Computed values

Crystal	Symmetry	Case	Method	Remark	Top optical phonon [cm-1]	experiment
fluorite cadmium difluoride	-	+2% biaxial (111) strain at constant perpendicular cell length	PBE	without LO-TO splitting	268	unstrained CdF2 (Fm-3m): highest zone-centre phonon = 315 cm⁻¹ (300 K, Raman scattering)
wurtzite gallium monoarsenide	-	-	PBE	without LO-TO splitting	258	GaAs (P63mc): highest zone-centre phonon = 267 cm⁻¹ (nanostructure, Raman scattering at room temperature)
wurtzite AlN	P63mc	at 2.5 GPa	PBEsol	without LO-TO splitting	725	AlN (F-43m): highest zone-centre phonon = 646 cm⁻¹ (film, infrared spectroscopic ellipsometry)
TaSiCSn	P3m1, #156	-	MACE-MPA-0 (machine-learned potential)	without LO-TO splitting	736	-
theta-aluminum(III) oxide	C2/m, #12	-	PET-OMat-S+D3(BJ) (machine-learned potential)	without LO-TO splitting	827	Al2O3 (corundum, R-3c): highest zone-centre phonon = 751 cm⁻¹ (ceramic, Raman backscattering)
cubic lanthanum sesquioxide	-	(111) biaxial strain, ε = +1.6%	PBEsol	without LO-TO splitting	504	unstrained La2O3 (P-3m1): highest zone-centre phonon = 408 cm⁻¹ (single crystal, Raman spectroscopy)
AgBaLaTeO₆	F4̄3m, #216	-	SevenNet-l3i5 (machine-learned potential)	without LO-TO splitting	662	-
C (carbon)	R3̄m, #166	-0.5% uniaxial deformation along [112̄0]	rVV10	without LO-TO splitting	1579	unstrained C (diamond, Fd-3m): highest zone-centre phonon = 1331 cm⁻¹ (Raman)